Computed values

paratellurite (TeO₂) by r2SCAN0 -> V/N 14.8 Å3/atom [measured: volume 14.70 Å³/atom (diffraction)]
β-KBH₄ by HSEsol -> V/N 11.7 Å3/atom [measured: volume 12.01 Å³/atom (diffraction)]
Ba5Nb4O15 (space group P-3m1) by DFT-PBE -> V/N 14.7 Å3/atom [measured: volume 14.28 Å³/atom (298 K, diffraction)]
CdSb-type ZnSb by rev-vdW-DF2 -> V/N 24.8 Å3/atom [measured: volume 24.41 Å³/atom (diffraction)]